Calculated properties

In₆AlAs₇ [I4̄m2, No. 119] by LDA → average volume per atom 26.7 Å^3/atom
α-lithium aluminum oxide [R3̄m, No. 166], biaxially strained by +2% in the (0001) plane by SevenNet-0 (machine-learned potential) → average volume per atom 8.6 Å^3/atom; vs expt.: unstrained LiAlO2 (P41212): volume = 10.43 Å³/atom (345 K, diffraction)
Ge3Hf3N8 [P-6], -2% biaxial strain in the (0001) plane by PBEsol → average volume per atom 14.2 Å^3/atom
ordered Mg₀.₂₅Cd₀.₅Zn₀.₂₅O [Pm, No. 6], biaxially strained by -1.6% in the (100) plane by MACE-MPA-0 (machine-learned potential) → average volume per atom 14.2 Å^3/atom
NiAs-type chromium antimonide, [112̄0] axis strained uniaxially by -1% by PBE → average volume per atom 20.5 Å^3/atom; vs expt.: unstrained CrSb (P63/mmc): volume = 19.88 Å³/atom (diffraction)
GeSb₂Te₄ (GST124) [I4̄m2, No. 119] by LDA → average volume per atom 30.6 Å^3/atom
K₆Si₂O₇ [P2₁/c, No. 14], [010] axis strained uniaxially by +2.4% by PET-OMAD-S (machine-learned potential) → average volume per atom 17.0 Å^3/atom; vs expt.: unstrained K6Si2O7 (P21/c): volume = 17.05 Å³/atom (diffraction)
LaYNb₂O₈ [P2, No. 3], biaxially strained by +1.5% in the (100) plane by r²SCAN → average volume per atom 13.2 Å^3/atom
ZrSi₃O₈ [P2/m, No. 10] by MACE-MPA-0+D3(BJ) (machine-learned potential) → average volume per atom 9.1 Å^3/atom
LT-TiPtGe by PET-MAD-S 1.6 (machine-learned potential) → average volume per atom 17.5 Å^3/atom
rutile SnO2 [P42/mnm], -0.8% biaxial strain in the (001) plane by r²SCAN → average volume per atom 12.0 Å^3/atom; vs expt.: unstrained SnO2 (P42/mnm): volume = 11.97 Å³/atom (diffraction)
MgAl₃ [Cmmm, No. 65], biaxially strained by +1.5% in the (001) plane by MACE-MPA-0 (machine-learned potential) → average volume per atom 18.1 Å^3/atom
GeSi₆C₇ [I4̄m2, No. 119], biaxially strained by -2% in the (100) plane by MACE-MPA-0+D3(BJ) (machine-learned potential) → average volume per atom 10.2 Å^3/atom
WMo3S12 [Pm] by rVV10 → average volume per atom 24.9 Å^3/atom
ZnZr2 [I4/mmm] by PBEsol → average volume per atom 19.7 Å^3/atom
NaNbO₃ (sodium niobium oxide) [R3m, No. 160], biaxially strained by +3.6% in the (112̄0) plane by PET-OMat-S (machine-learned potential) → average volume per atom 13.7 Å^3/atom; vs expt.: unstrained NaNbO3 (Pbcm): volume = 11.89 Å³/atom (diffraction)